{"formula": "Mg2SiO4", "sg": "Cmc21", "case": "Cu substituting for Mg (4-fold site), 1 in 20", "xc": "HISS", "calculated largest Eg near the Fermi energy [eV]": 5.139, "calculated energy of the lowest unoccupied state relative to the highest occupied state [eV]": 5.139, "net μ_spin per cell [μ_B]": 1, "maximum site-projected spin moment [μ_B]": 0.770, "measured": "undoped Mg2SiO4 (forsterite, Pnma): optical gap 7.5 eV (single crystal, onset of absorption, possibly excitonic, band gap may be higher, optical transmission)"}
{"formula": "trigonal sodium hexafluorostannate", "sg": "#162", "xc": "r2SCAN", "calculated largest Eg near the Fermi energy [eV]": 6.260, "calculated energy of the lowest unoccupied state relative to the highest occupied state [eV]": 6.260}
{"formula": "beta-TaNO", "case": "substitutional Se impurity at the Ta site (Se_Ta), 1 in every 8 substituted", "xc": "TPSSh", "calculated largest Eg near the Fermi energy [eV]": 1.251, "calculated energy of the lowest unoccupied state relative to the highest occupied state [eV]": 0.932, "net μ_spin per cell [μ_B]": 0.999, "maximum site-projected spin moment [μ_B]": 0.412, "measured": "undoped TaNO (P21/c): band gap 2.29 eV"}
{"formula": "Al7SiP6As2", "sg": "Imm2", "case": "far pair", "xc": "HSE06", "remark": "doubtful: the run may have ended in a false, metastable or unconverged electronic or spin state", "calculated largest Eg near the Fermi energy [eV]": 1.772}
{"formula": "monoclinic Cd3 Mg3 S1 Se5", "sg": "#8", "case": "substitutional Al impurity at the Cd site (Al_Cd) (site 2 of 3), 1 in every 9 substituted", "xc": "MS1", "calculated largest Eg near the Fermi energy [eV]": 2.159, "calculated energy of the lowest unoccupied state relative to the highest occupied state [eV]": 0.000}
{"formula": "orthorhombic Cd1 Pb2 S3", "sg": "#44", "xc": "HSE06", "calculated largest Eg near the Fermi energy [eV]": 1.315, "calculated energy of the lowest unoccupied state relative to the highest occupied state [eV]": 1.315}
{"formula": "trigonal Hg2 Se3 Zn1", "sg": "#156", "xc": "MN12-SX", "calculated largest Eg near the Fermi energy [eV]": 0.315, "calculated energy of the lowest unoccupied state relative to the highest occupied state [eV]": 0.315}
{"formula": "rhombohedral H6 K2 O6 Pb1", "sg": "#148", "case": "substitutional Sn impurity at the Pb site (Sn_Pb), 1 in every 4 substituted", "xc": "PBEsol0", "calculated largest Eg near the Fermi energy [eV]": 4.880, "calculated energy of the lowest unoccupied state relative to the highest occupied state [eV]": 4.880}
{"formula": "MgCdSTe", "sg": "I212121", "case": "neutral O interstitial, 32-atom cell", "xc": "HSE06", "calculated largest Eg near the Fermi energy [eV]": 2.180, "calculated energy of the lowest unoccupied state relative to the highest occupied state [eV]": 2.180}
{"formula": "K2NaLiTe2", "sg": "P-4m2", "case": "neutral Li-on-Na antisite, 48-atom cell", "xc": "DD-r2SCANH", "calculated largest Eg near the Fermi energy [eV]": 4.035, "calculated energy of the lowest unoccupied state relative to the highest occupied state [eV]": 4.035}
{"formula": "trigonal Cr1 Cs2 I6 Li1", "sg": "#164", "xc": "N12", "calculated largest Eg near the Fermi energy [eV]": 1.119, "calculated energy of the lowest unoccupied state relative to the highest occupied state [eV]": 1.119}
{"formula": "monoclinic zirconia", "sg": "#14", "case": "substitutional Ru impurity at the Zr site (Ru_Zr), 6.25% Ru doping", "xc": "HISS", "calculated largest Eg near the Fermi energy [eV]": 3.493, "calculated energy of the lowest unoccupied state relative to the highest occupied state [eV]": 3.493, "net μ_spin per cell [μ_B]": 2, "maximum site-projected spin moment [μ_B]": 1.346, "measured": "undoped ZrO2 (P21/c): band gap 5.5 eV"}